Calculated properties

Compound  Symmetry  System  experimental value  Functional  Result
Na3Li2Ge2S5  P-1, no. 2  gap: G0W0  -  the Bethe-Salpeter equation (on r²SCAN's bands, from G0W0's gap)  computed optical gap (first bright exciton, based on the G₀W₀ band gap) 3.02 eV
PbTe  P6_3/mmc, no. 194  temperature: 600, bands: hse06, doping: 20  -  Boltzmann transport in two models of scattering (r²SCAN's bands fitted to HSE06's, with spin-orbit coupling)  two-signed Seebeck coefficient at 600 K -1 μV K⁻¹
Sc(CN2)F  C2/c  -  -  HSE06, of the electrons alone, at long wavelengths  optical anisotropy Δn 0.638; refr. index 1.820
3R-MoTe2  R3m  -  MoTe2 (P63/mmc): smallest direct gap 1.03 eV (room-temperature photoluminescence)  HSE06  computed smallest direct band-gap energy E_g,dir 1.53 eV